Calculated properties

a (11-20)-oriented InGaAsSb surface [P3m1] (6.4 Å film) was studied in PBEsol, where its computed minimum direct band gap equals 0.776 eV.
Measurements on GaAlO3 (alloy, R-3c) find a band gap of 6.45 eV (film, XPS energy-loss onset). a (001)-oriented β-GaAlO3 surface (11.1 Å film) was studied in PBEsol, where its computed minimum direct band gap equals 1.891 eV.
A (10-10) film of AlAs (about 14 Å thick, with N for the outermost As) was studied in r2SCAN+rVV10, where its computed minimum direct band gap equals 1.385 eV.
Within r2SCAN, a (010)-oriented CdZnO2 surface [Pmn21] (6.1 Å film) is found to have a computed minimum direct band gap of 0.168 eV.
Within PBE+D3, a (11-20)-oriented Si3GeSn2 surface [P3m1] (4.1 Å film, hydrogen-capped) is found to have a computed minimum direct band gap of 2.031 eV.
As measured, ZnIn2S4 (R3m) has an optical gap of 2.99 eV (from a fit that assumes a direct allowed transition, at 91 K, by optical absorption, on a single crystal). Within rev-vdW-DF2, rhombohedral ZnIn2S4 is found to have a computed minimum direct band gap of 0.180 eV.
a (100)-oriented HfTiO4 surface [I-4m2] (5.9 Å film) was studied in PBE+U, where its computed minimum direct band gap equals 3.210 eV.
B2NP [R3m] was studied in PBE, where its computed minimum direct band gap equals 1.337 eV.
Within vdW-DF-C09, the (001) surface of GeSiO4 [P21] (7.0 Å film) is found to have a computed minimum direct band gap of 3.068 eV.
Experiment gives bulk Ge2SSe (alloy, Pnma) a smallest direct gap of 1.38 eV (polarised absorption and photoreflectance). A nanosheet of Ge2SSe [P21/m] (1 layer) was studied in HSE06@PBE, where its computed minimum direct band gap equals 1.802 eV.
In experiments on GeSe (Pnma), the smallest direct gap is 1.52 eV (nanostructure, 4 layers, diffuse reflectance). Within LDA, a sheet of α-GeSe [Pnma] (3 layers) is found to have a computed minimum direct band gap of 0.878 eV.
Measurements on SiO2 (P42/mnm) find an optical gap of 8.75 eV (single crystal, 290 K, optical absorption threshold). Within HSE06@PBE, rutile-type SiO2 is found to have a computed minimum direct band gap of 7.150 eV.
a (11-20)-oriented AlBAs2 surface [R3m] (9.3 Å film) was studied in HSE06, where its computed minimum direct band gap equals 1.528 eV.
a (001)-oriented InGaAlN3 surface [P21] (9.8 Å film) was studied in HSE06@PBE, where its computed minimum direct band gap equals 2.807 eV.
A sheet of TiAsI [P3m1] (1 layer) was studied in LDA+SOC, where its computed minimum direct band gap equals 0.514 eV.
A sheet of ScCl3 [R-3] (3 layers) was studied in HSE06, where its computed minimum direct band gap equals 5.413 eV.